## AlIn3AsSb3 (R3m)
PET-OMAD-S+D3(BJ) (machine-learned potential) results
volume: 30 Å³/atom

## W2MoC3 (P-6m2), neutral Mo-on-W antisite, 24-atom cell, from the pure elements
PBE results
formation energy: 0.0 eV

## WTiTeSe3, 2D sheet
PBEsol results
theoretical band gap: 0.0 eV

## In2GaAl2Sb5 (100) surface (Imm2, no. 44), 6.8 Å film
PET-OMat-S (machine-learned potential) results
surface energy: 0.4 J/m2

## IrO2 (100) surface (P42/mnm, no. 136), 6.8 Å film
PBE results
surface energy: 1.9 J/m2

## BaRh2 (Fd-3m, no. 227), Va_Ba^0 defect, 24-atom cell, Ba-rich
r2SCAN results
remark: doubtful
formation energy: 2.7 eV

## BaZrO3 (I4/mcm, no. 140)
PBEsol results
lattice constant a: 5.923 Å
lattice constant c: 8.385 Å

## In2PAs, thin film exposing the (11-20) face, about 10 Å thick ({110} on the underlying cubic axes)
PBE results
density of states within about 0.2 eV of the Fermi level: 0.545 states/eV per atom

## MnP2GeSe6, Va_Se^0 defect in a sheet, 30-atom cell
PBE results
remark: doubtful
ionization energy: 5.0 eV

## SrCaTiSnO6 (Pmmm)
BLYP results
volume: 13 Å³/atom

## In2Ga2P3As (R3m, no. 160), Si_P defect (next to 3 Ga and 1 In), 1 in 12
r2SCAN results
lattice constant a: 4.037 Å
lattice constant c: 40.19 Å
mean distance from the doped site to its 4 nearest neighbours: 2.444 Å
change in volume per atom: 0.274 %

## pyrite-type PdAs2 (001) surface, 9.0 Å film
PBEsol results
surface energy: 0.9 J/m2

## MoNbSe4 (P-6m2, no. 187), W_Mo defect, 1 in 4
rev-vdW-DF2 results
lattice constant a: 3.376 Å
lattice constant c: 12.90 Å
mean distance from the doped site to its 6 nearest neighbours: 2.554 Å
change in volume per atom: 0.025 %

## NbTiS4 (P-6m2, no. 187)
SCAN results
density of states within about 0.4 eV of the Fermi level: 0.495 states/eV per atom

## Pb2CdS2Se (10-10) surface (P-3m1, no. 164), 3.6 Å film
LDA results
electron affinity: 4.2 eV

## Co3Pd (100) surface (Imm2, no. 44), 3.9 Å film
PBE results
density of states within about 0.2 eV of the Fermi level: 1.167 states/eV per atom
spin polarisation near the Fermi level: -71.07 %
largest spin moment on one atom: 1.994 μB

## CdZnS2 (P3m1, no. 156), Va_Cd^0 defect (site 3 of 4), 48-atom cell, from the pure elements
SCAN results
remark: doubtful: it includes the strain energy of another functional's geometry
formation energy: 4.3 eV

## AlSe (C2/m, no. 12), 2D sheet, 4 layers
rev-vdW-DF2 results
mean electron effective mass: 0.39 m_e

## zinc blende ZnS (F-43m, no. 216)
PBE results
volume: 20 Å³/atom
measured: volume 19.84 Å³/atom (diffraction)

## rhombohedral BaTiO3 (R3m, no. 160)
HSE06 results
theoretical widest gap near the Fermi level: 3.750 eV
theoretical gap between filled and empty levels: 3.750 eV
measured: BaTiO3 (P4mm): band gap 3.3 eV (n-type)

## Sn2GeS2Se4 (Cm, no. 8)
PET-MAD-S 1.6+D3(BJ) (machine-learned potential) results
bulk modulus: 38 GPa

## W2SSe3 (P3m1, no. 156), W_Se^0 defect (site 3 of 3), 24-atom cell
r2SCAN0 results
theoretical widest gap near the Fermi level: 0.506 eV
theoretical gap between filled and empty levels: 0.000 eV

## K2Na2PCl (Pmn21, no. 31)
PBEsol results
formation energy: -0.8 eV/atom

## Sb2Se3 (Pnma, no. 62), 2D sheet, 1 layer
PBE+D3(BJ) results
electron affinity: 4.4 eV
measured: Sb2Se3 (Pnma): electron affinity 4.15 eV